{"formula": "Ti2HfBi", "sg": "P4/mmm", "case": "on the lattice of Ti2TaBi", "xc": "HSE12s", "electronic DOS in a window of about ±0.2 eV centered on the Fermi energy [states/eV per atom]": 0.729, "mean Fermi speed [10⁵ m/s]": 3.293}
{"formula": "Li4SrBi2", "sg": "R-3m", "xc": "LDA", "E_f [eV atom⁻¹]": -0.7}
{"formula": "monoclinic Ag2Y2Ba2S2Te3Se", "sg": "Cm, No. 8", "xc": "r²SCAN", "effective mass of electrons [mₑ]": 0.50}
{"formula": "Zr4RuCu", "sg": "P4/mmm", "xc": "r²SCAN", "phonon contribution to the basal-plane electrical resistivity at 300 K [uOhm cm]": 19.35, "300 K lattice-scattering resistivity along c [uOhm cm]": 52.22, "electron-phonon mass enhancement parameter λ": 0.366, "electron mean free path λ (300 K) [nm]": 6.538}
{"formula": "FeB-type HfSi", "expt.": "a = 6.889, b = 3.772, c = 5.223 Å (diffraction, on the paper's own axes), density 10.28 g/cm³ (X-ray)", "xc": "r²SCAN", "cell length a [Å]": 6.860, "cell parameter along the b axis [Å]": 3.771, "unit-cell edge length c [Å]": 5.222, "crystal density [g/cm³]": 10.16, "mean distance to the closest neighbouring atom [Å]": 2.576, "shortest Hf nearest-neighbor distance [Å]": 2.700}
{"formula": "trigonal CuCo2Ti3", "sg": "P-3m1, No. 164", "xc": "GGA-PBEsol", "atomic volume [A^3/atom]": 13}
{"formula": "trigonal AlYN2", "sg": "P3m1, No. 156", "case": "+3% uniaxial strain along [1-100]", "xc": "GGA-PBEsol", "atomic volume [A^3/atom]": 14}
{"formula": "tetragonal SnCuAu2", "sg": "P4/mmm, No. 123", "xc": "r2SCAN+SOC", "atomic volume [A^3/atom]": 17}
{"formula": "Ba2Y2AsP", "sg": "Imma", "case": "on the lattice of Ba2Sc2AsP", "xc": "r²SCAN", "mean distance to the closest neighbouring atom [Å]": 3.024, "average distance from the Y site to its 8 nearest neighbors [Å]": 2.969}
{"formula": "FeSi-type RuSi", "sg": "P213, No. 198", "case": "-3% uniaxial strain along [001]", "xc": "r²SCAN", "remark": "without LO-TO splitting", "highest-frequency Γ mode without LO–TO splitting [cm⁻¹]": 455}
{"formula": "ferroelectric orthorhombic ZrO2", "case": "+1% biaxial strain in the (010) plane", "xc": "rigid-ion Morse (force field)", "strain energy per atom [meV atom⁻¹]": 3.691, "⟨σ∥⟩ (tension positive) [GPa]": 5.075}
{"formula": "hexagonal NbTi3Hf2N6", "sg": "P-6m2, No. 187", "xc": "PET-OMAD-S (machine-learned potential)", "atomic volume [A^3/atom]": 10}